Computed values

When ScIn3O6 (R3) is calculated with PBE0, the calculated min. direct gap is 4.326 eV.

When MgTe (F-43m) is measured, the band gap is 3.5 eV (quoted in the Experimental column of Table 1). When zincblende MgTe is calculated with PW91, the calculated min. direct gap is 2.411 eV.

When Na6Cl5Br (Cmmm) (-1.5% biaxial strain in the (010) plane) is calculated with r2SCAN, the calculated min. direct gap is 5.683 eV.

We ran PBEsol on tetragonal BaMoS4 (No. 88) and found that its calculated min. direct gap is 1.029 eV.

We ran HSE06@PBE on hexagonal ordered W0.75Mo0.25Te2 (No. 187) ([11-20] axis strained uniaxially by +2.4%) and found that its calculated min. direct gap is 1.348 eV.

Experiment gives unstrained CdGeP2 (I-42d) a band gap of 1.72 eV. We ran HSE06@PBE on chalcopyrite CdGeP2 (No. 122) ([100] axis strained uniaxially by +1.5%) and found that its calculated min. direct gap is 1.499 eV.

When tetragonal MgSnO2 (No. 99) (under an applied pressure of 2 GPa) is calculated with HSE06@PBE, the calculated min. direct gap is 2.543 eV.

When AlB3N4 (Imm2) (at 6 GPa) is calculated with r2SCAN+D3(BJ)-ATM, the calculated min. direct gap is 3.079 eV.

When SrTiO3 (Pm-3m) is measured, the smallest direct gap is 3.75 eV (cubic perovskite). When cubic SrTiO3 (Pm-3m) is calculated with HSEsol, the calculated min. direct gap is 3.502 eV.

When monoclinic Ge2Si (No. 12) is calculated with HSE06@PBE, the calculated min. direct gap is 0.885 eV.

When trigonal Cd3Zn3TeS2Se3 (No. 157) is calculated with HSE06@PBE, the calculated min. direct gap is 1.688 eV.

When monoclinic GeSi2N4 (No. 6) ([010] axis strained uniaxially by +1%) is calculated with HSE06+D3(BJ), the calculated min. direct gap is 5.470 eV.

In the lab, Cd0.5Zn0.5S0.5Se0.5 (wurtzite, P63mc) shows a band gap of 2.45 eV (film, 300 K, optical transmission). When rhombohedral ordered Cd0.5Zn0.5S0.5Se0.5 (No. 160) is calculated with rev-vdW-DF2, the calculated min. direct gap is 0.642 eV.

When AgLiTaNbO6 (R3) (-2% uniaxial strain along [0001]) is calculated with PBE0@PBE, the calculated min. direct gap is 5.027 eV.

When calcite-type GaBO3 (R-3c) is calculated with HSEsol, the calculated min. direct gap is 6.141 eV.

Measurements on SrHfO3 (Pnma) find a band gap of 6.1 eV (film, spectroscopic ellipsometry). We ran HSE06@PBE on cubic SrHfO3 ([110] axis strained uniaxially by -0.8%) and found that its calculated min. direct gap is 5.783 eV.